Simulation summary

Zn2In2S5 in R3m by HSE => formation energy -0.7 eV per atom
Mn5Si3-type Y5Si3 by rev-vdW-DF2 => formation energy -0.8 eV per atom
cubic SrB6 in Pm-3m, no. 221 by r²SCAN+rVV10 => formation energy -0.5 eV per atom; vs measured: formation enthalpy -50.4 kcal/mol (298 K)
pyrite FeS2 by MS2 => formation energy -0.7 eV per atom; vs measured: formation enthalpy -177.9 kJ/mol, or -0.6146 eV/atom (298 K)
cubic CaRbF3 by HSE06+D3 => formation energy -3.7 eV per atom
rhombohedral NaBO2 in R-3c, no. 167 by r²SCAN+D4 => formation energy -2.5 eV per atom; vs measured: formation enthalpy -977 kJ/mol (298 K)
KNbO3 in Pm-3m by rVV10 => formation energy -2.8 eV per atom; vs measured: KNbO3 (orthorhombic perovskite, Amm2): formation enthalpy -1336 kJ/mol (powder, 298 K, oxide melt solution calorimetry with thermochemical cycle)
orthorhombic Cs2Sb in Pnma, no. 62 by HSEsol => formation energy -0.5 eV per atom